First-principles data

| formula | symmetry | system | method | remark | result | measured |
|---|---|---|---|---|---|---|
| Pd4CuNiIn6 | I4/mmm | - | r2SCAN meta-GGA | - | DOS within ~0.4 eV of E_F 0.283 states/eV per atom; energy relative to the composition-weighted average of Pd2CuIn3 and Pd2NiIn3 in their P4/mmm forms -1.347 meV/atom | - |
| chalcopyrite AgInSe2 | I-42d | (110) surface, 8.6 Å film | r2SCAN meta-GGA | - | mean nearest-neighbour (NN) spacing 2.565 Å; film thickness (nucleus to nucleus) 7.501 Å; separation of the closest pair of atoms 2.496 Å | - |
| Nb2Mo2CN3 | P2/m | - | r2SCAN+rVV10 | - | volume per atom 10.3 Å3/atom | - |
| MnCoAl2 | Fm-3m | - | PBEsol+DMFT | - | largest paramagnetic-state d-shell local moment at long times 2.133 Bohr magnetons; maximum instantaneous local moment of a d shell 2.642 Bohr magnetons | - |
| NaBiZr2O6 | R3 | N substituting for O (4-fold site), 1 in 18 | r2SCAN meta-GGA | - | M_tot per cell 1 Bohr magnetons; highest spin magnetic moment among all atomic sites 0.746 Bohr magnetons | - |
| Mg3Cd2HgS6 | Cm | neutral vacancy on the Cd sublattice (VCd) (site 2 of 2), supercell of 36 atoms | DFT (PBEsol) | doubtful: the moment doesn't fit the electron count, so bands are partly filled on this k-mesh | M_tot per cell 1.731 Bohr magnetons; highest spin magnetic moment among all atomic sites 0.237 Bohr magnetons | - |
| GeSi4C4Sn | Cm | neutral C-on-Si antisite (CSi) (4-fold site), vs. pure elements, 30 atoms/cell | HSE06 hybrid DFT | doubtful: it includes the strain energy of another functional's geometry | formation energy E_f 4.24 eV | - |
| D022 niobium trialuminide | - | substitutional Cd impurity at the Al site (CdAl) (site 2 of 2), 1 out of 27 | r2SCAN+D3(BJ) | - | DOS within ~0.4 eV of E_F 0.208 states/eV per atom | - |
| rubidium tetrachloroaurate(III) | C2/c | substitutional S impurity at the Cl site (SCl) (4-fold site), 1 out of 24 | DFT (PBEsol) | - | calculated widest gap in the density of states around E_F 0.598 eV; calculated HOMO-LUMO energy gap ΔE_HL 0.598 eV | undoped RbAuCl4 (layered ABX4 type, monoclinic, C2/c): optical gap = 2.37 eV (powder absorption spectroscopy) |
| Y6BSe3S2 | C2/m | - | HISS | - | calculated E_gap 0.00 eV | - |
| PdNi3GeSi | P3m1 | - | r2SCAN+rVV10 | doubtful: it includes the strain energy of another functional's geometry | formation energy -0.37 eV atom⁻¹ | - |
| Ti4AgCu3Al4 | Amm2 | - | HSE12 | - | DOS within ~0.4 eV of E_F 0.318 states/eV per atom; spin polarization P close to the Fermi level 3.03 %; highest spin magnetic moment among all atomic sites 1.320 Bohr magnetons | - |
| Mn2FeCo | R3m | - | r2SCAN meta-GGA | doubtful | volume per atom 13.3 Å3/atom | - |
| Rb2PbCd2Se4 | C2/m | - | r2SCAN meta-GGA | - | formation energy -0.98 eV atom⁻¹ | - |
| SiGe | P1 | neutral Si vacancy (site 4 of 7), 28-atom cell, Ge-rich | mBEEF | doubtful: it includes the strain energy of another functional's geometry | formation energy E_f 3.63 eV | - |
| Sc3SiSe2 | C2/c | (010) surface plane, 11.4 Å thick film | TM | doubtful: it includes the strain energy of another functional's geometry | specific surface energy 1.69 J/m2 | - |
| HgGeSe | P3m1 | (11-20) surface, 7.9 Å film | MS0 | doubtful: it includes the strain energy of another functional's geometry | specific surface energy 0.15 J/m2 | - |
| Zr3InB | Pm-3m | - | BEEF-vdW | - | DOS within ~0.4 eV of E_F 0.590 states/eV per atom | - |
| Mg3PdCu | Cmcm | (100) surface, 6.7 Å film | rev-vdW-DF2 | - | calculated E_gap 0.00 eV | - |
| Y5ScSb6 | C2/m | substitutional Te impurity at the Sb site (TeSb) (site 2 of 2), 1 out of 18 | PET-OMAD-S (machine-learned potential) | - | energy of substitution -0.81 eV | - |
| UCuC2 | P4/nmm | (100) surface, 3.5 Å film | PBEsol+SOC | - | DOS within ~0.2 eV of E_F 1.496 states/eV per atom; highest spin magnetic moment among all atomic sites 1.067 Bohr magnetons; max. abs. orbital moment on a single atom 1.172 Bohr magnetons | - |
| Sn3Ge5 | Fmm2 | - | DFT-LDA | - | DOS within ~0.4 eV of E_F 0.068 states/eV per atom | - |
| Cd2HgO3 | Imm2 | - | HISS+SOC | - | electron effective mass 0.16 m₀ | - |
| Mg3HgSe4 | Pmn21 | Bi substituting for Hg, 1 in 4 | PBEsol+SOC | doubtful: the moment doesn't fit the electron count, so bands are partly filled on this k-mesh | M_tot per cell 0.867 Bohr magnetons; highest spin magnetic moment among all atomic sites 0.245 Bohr magnetons; max. abs. orbital moment on a single atom 0.112 Bohr magnetons | - |